## CaWO4 (calcium tungsten oxide) (space group I4_1/a)
r2SCAN meta-GGA results
static dielectric constant: 10.3
lab value: static permittivity = 10.7 (powder, microwave permittivity measurement)